Calculated properties

With vdW-DF3-opt2, we obtain for zirconium ditelluride (C2/m, No. 12) a volume of 26.5 Å³/atom. Calculations on VW8 (I4/mmm) with PBEsol yield a volume of 15.4 Å³/atom. With MACE-MPA-0 (machine-learned potential), we obtain for Cd3HgMg2O6 (P1, No. 1) a volume of 15.4 Å³/atom. With PBEsol, we obtain for ZnHg2BiI3 (Pm, No. 6) a volume of 39.6 Å³/atom. Calculations on ZrTaC2 (P4/nmm, No. 129) with PBEsol yield a volume of 11.8 Å³/atom. With AM05, we obtain for CsKMg2Sb2 (P4mm) a volume of 34.8 Å³/atom. With PET-MAD-S 1.6 (machine-learned potential), we obtain for Au3In4Bi3 (P3m1, No. 156) a volume of 26.8 Å³/atom. With r2SCAN, we obtain for AgCd2AlTe4 (I-42m) a volume of 32.9 Å³/atom. With vdW-DF3-opt2, we obtain for Mg3PdAl3Ge2 (P-62m, No. 189) a volume of 17.6 Å³/atom. With r2SCAN, we obtain for TiNi6Al (P4/mmm, No. 123) a volume of 11.1 Å³/atom. With HSE06, we obtain for LiPoO2Br (P21/m, No. 11) a volume of 18.8 Å³/atom. Calculations on SrCuAs (P-6m2, No. 187) with r2SCAN+SOC yield a volume of 22.4 Å³/atom. Calculations on Sc3SeS2 (C2/m) with PBEsol yield a volume of 18.0 Å³/atom. With PET-OMat-S (machine-learned potential), we obtain for SrCaSi2N2 (P21/m, No. 11) a volume of 17.1 Å³/atom. Calculations on InGaAl8As4Sb6 (Pm, No. 6) with r2SCAN yield a volume of 27.2 Å³/atom. With SevenNet-0 (machine-learned potential), we obtain for CsNaCd2Sb2 (C2/m, No. 12) a volume of 35.0 Å³/atom. Calculations on PbSnTe2 (R3m, No. 160) with HSE06 yield a volume of 34.9 Å³/atom. With PET-OMat-S (machine-learned potential), we obtain for CsAuTe (Pmma, No. 51) a volume of 43.4 Å³/atom. In experiments on it, the volume is 39.55 Å³/atom (diffraction). With SevenNet-0 (machine-learned potential), we obtain for Ba2NbSnO6 (Fm-3m, No. 225) a volume of 15.0 Å³/atom. With r2SCAN, we obtain for La4PdPt3P2As2O4 (Fmm2) a volume of 18.4 Å³/atom. Calculations on Co3ZnGa2 (P4/mmm) with LDA yield a volume of 11.1 Å³/atom. With r2SCAN+SOC, we obtain for TiTa2Nb2 (C2/m) a volume of 17.8 Å³/atom. Calculations on ScNiPt3Au (R3m, No. 160) with r2SCAN yield a volume of 16.0 Å³/atom. With r2SCAN, we obtain for ordered TaW0.5Mo2.5 (Fmmm, No. 69) a volume of 16.2 Å³/atom.